Computed values

crystal; space group; system; theory; remark; result; expt.
Hf2PS2; R-3m; -; LDA; -; E_form -1.6 eV per atom; -
SnHf2S2Se4; P3m1, No. 156; +2% uniaxial strain along [11-20], other dimensions held; r²SCAN+D3(BJ); -; "nearest-neighbor distance averaged over all atoms 2.622 Å; distance from selenium to the closest atom in its first coordination shell 2.660 Å; longest Se bond length in the first coordination shell 2.699 Å"; -
Cs2RbRhCl6; Fm-3m; -; PBEsol; -; mean atomic volume 31 Å³/atom; -
V6AgNi; Pm-3; -; HSE12; -; mean atomic volume 13 Å³/atom; -
Na3Fr2Br2Cl3; Cm, No. 8; -; r²SCAN+D3(BJ)-ATM; -; "mean electronic dielectric constant ε_∞ 2.542; direction-averaged n(0) 1.595"; -
InScRb2I4Br2; P-1, No. 2; -; PBEsol; without LO-TO splitting; highest phonon wavenumber at q = 0 (without LO–TO splitting) 238 cm⁻¹; -
SnInAuPd3; P3m1, No. 156; -; r2SCAN; -; calculated band gap 0.0 eV; -
SnCu; P21/m, No. 11; -; LDA; -; lowest ω_opt(Γ) (< 0 if imaginary) 93.22 cm⁻¹; -
TaCu3SeS2Te; Cm, No. 8; -; r2SCAN; -; "mean electronic dielectric constant ε_∞ 6.711; direction-averaged n(0) 2.591"; -
Cu2B2S3Se; C2, No. 5; +2% biaxial strain in the (001) plane, other dimensions held; r2SCAN; -; static dielectric constant ε_0 10; -
IrNbSi; F-43m, No. 216; on the lattice of NbIrGe; GW (G₀W₀@HSE06); -; calculated smallest direct gap 1.716 eV; -
VBiO5; C2/c; -; r²SCAN50+SOC; -; calculated band gap 5.2 eV; -
Mo4RuNb2; R3m, No. 160; -; PBEsol; -; bulk modulus 258 GPa; -
CdZn5Se6; P3m1; on the lattice of MgZn5Se6; PBE0; -; calculated smallest direct gap 2.727 eV; unstrained CdZn5Se6 (alloy, F-43m): band gap = 2.43 eV (295 K, free-exciton photoluminescence)
La4Se3O4; Amm2; -1.6% biaxial strain in the (010) plane; PET-MAD-S 1.6 (machine-learned potential); -; mean atomic volume 21 Å³/atom; unstrained La4Se3O4 (Amm2): volume = 21.02 Å³/atom (298 K, diffraction)
Ag3Si; Cmmm, No. 65; -; WC; -; near-Fermi-level density of states (DOS, window half-width ≈ 0.2 eV) 0.327 states/eV per atom; -
HfSeH2; R-3m, No. 166; -; rVV10; -; lowest ω_opt(Γ) (< 0 if imaginary) 41.02 cm⁻¹; -
Bi2CdZn3P2N8; P1, No. 1; -; PBEsol; -; Debye temperature from elastic constants 401.3 K; -
Y2LuAuZn2; P-3m1; -; r²SCAN-L; -; near-Fermi-level density of states (DOS, window half-width ≈ 0.2 eV) 0.689 states/eV per atom; -
Zn2Sc; P-62m, No. 189; -; r²SCAN+D3(BJ)-ATM; -; E_form -0.4 eV per atom; -
BaGeO3; R-3; +1% biaxial strain in the (11-20) plane, other dimensions held; HISS; -; calculated smallest direct gap 6.122 eV; -
monoclinic Cu2SiS3; Cc; -; MACE-MPA-0 (machine-learned potential); -; mean atomic volume 18 Å³/atom; -
Bi2Sr3BaO; Immm, No. 71; -; HSE06; doubtful: the cell and its end members may not have kept one structure; mixing enthalpy with respect to I4/mmm Ba4Bi2O and I4/mmm Sr4Bi2O 53.34 meV per atom; -
SnCaNa2STe3; Cm, No. 8; -; r2SCAN; -; "lowest ω_opt(Γ) (< 0 if imaginary) 32.27 cm⁻¹; mean electronic dielectric constant ε_∞ 4.545; direction-averaged n(0) 2.132"; -